Simulation summary

* NaAlSiO4 in I-4: PET-MAD-S 1.6 (machine-learned potential) lowest zone-center optical phonon frequency (negative if imaginary) 135.5 1/cm, lattice thermal conductivity (κxx + κyy + κzz)/3 at 300 K 5.866 W/m·K, lattice contribution to the thermal conductivity normal to the c axis at 300 K 6.595 W/m·K, κph ∥ c at 300 K 4.409 W/m·K, lattice thermal conductivity (κxx + κyy + κzz)/3 at 300 K with one isotope per element 5.871 W/m·K [expt.: NaAlSiO4 (nepheline, P63): thermal conductivity 1.73 W/(m K) (295 K), thermal conductivity 1.75 W/(m K) (295 K)]
* AuInTe4 in C2/m: SevenNet-0 (machine-learned potential) V/N 30.1 Å3/atom
* K2HfH6 in P-62m, +1.5% biaxial strain in the (0001) plane: DFT (PBEsol) energy relative to the unstrained structure 1.525 meV per atom, mean in-plane stress (negative in compression) 1.293 GPa
* MgAg2HfTe4 in I-42m: DFT (PBEsol) total (electronic + ionic) dielectric constant 11.1
* CaRuIrSi2 in I-4m2: DFT (r2SCAN) V/N 16.8 Å3/atom
* Cu10InSn in C2/m: MACE-MPA-0 (machine-learned potential) bulk modulus 114 GPa
* Ba3GeS3O2 in Cmm2: DFT (r2SCAN) largest normal-mode wavenumber at the simulation cell's Brillouin-zone center 684.6 1/cm
* SrPd2In in P63/mmc, +0.5% [11-20] uniaxial strain: PET-OMat-S (machine-learned potential) V/N 24.2 Å3/atom
* Li4OBr2 in I4/mmm, +0.75% [110] uniaxial strain: DFT (r2SCAN) energy relative to the unstrained structure 0.173 meV per atom, uniaxial stress (+ tensile, − compressive) 0.489 GPa
* Na2Li2HfO4 in C2/m: hybrid DFT (HSE06) calculated min. direct gap 4.921 eV
* CaGe4O9 in C2: PBE0-1/3 calculated min. direct gap 6.779 eV
* scandium phosphide in P63/mmc: DFT (PBEsol) V/N 18.4 Å3/atom [expt.: ScP (Fm-3m): volume 18.74 Å³/atom (diffraction)]
* Hf2Zr3Rh in R-3m, constrained to the Hf2Ti3Rh lattice: DFT (PBEsol) e-ph resistivity at 300 K (I ∥ ab) 67.50 micro-ohm cm, c-axis ρe-ph at 300 K 45.42 micro-ohm cm, electron-phonon coupling strength λ 0.739, mean free path le of conduction electrons at 300 K 2.489 nm
* CrSnO2 in P63/mmc, ε_biax = +1.5% in the (11-20) plane, all other strains zero: PET-OMat-S (machine-learned potential) (remark: without LO-TO splitting) highest optical phonon frequency at Γ 541 1/cm
* Sc4YN5 in Immm: DFT (PBEsol) E_form -2.01 eV atom⁻¹
* B2 NiMn in Pm-3m, +1.6% uniaxial strain along [110]: hybrid DFT (HSE06) (remark: without LO-TO splitting) highest optical phonon frequency at Γ 260 1/cm
* TiCu4Al in F-43m: MS2 mean density of states in a window of roughly ±0.2 eV centred on EF 0.816 states/eV per atom
* BaCa3Zn2 in P4mm: hybrid DFT (HSE06) C44 12.54 GPa, ν (Hill average) 0.212, longitudinal sound velocity vl (polycrystalline) 3.553 km s⁻¹, transverse sound velocity vt of the polycrystalline aggregate 2.148 km s⁻¹, Debye temperature from elastic wave velocities 217.5 K
* Pb3HgSe4 in P4/mmm: PET-OMat-S (machine-learned potential) bulk modulus 46 GPa
* Hf4P in Pm-3m: MS-PBEl E_form -0.19 eV atom⁻¹
* In2Ga2SSe3 in Pm: HLE17 electron band mass 0.20 m0
* CrAlCl6 in R-3: PBEsol+U V/N 20.0 Å3/atom
* ordered Mo2Si0.25Ge0.75 in P422: r2SCAN+SOC V/N 15.1 Å3/atom
* Be3HgS2Se2 in Fmm2: PET-MAD-S 1.6 (machine-learned potential) Hill-averaged shear modulus GH 42.38 GPa, Young's modulus (Voigt–Reuss–Hill average) 107.5 GPa, largest normal-mode wavenumber at the simulation cell's Brillouin-zone center 567.2 1/cm, excess enthalpy over a mechanical mixture of P-4m2 Be2SSe and P-4m2 Hg2SSe 44.17 meV per atom, ν (Hill average) 0.268, longitudinal sound velocity vl (polycrystalline) 5.110 km s⁻¹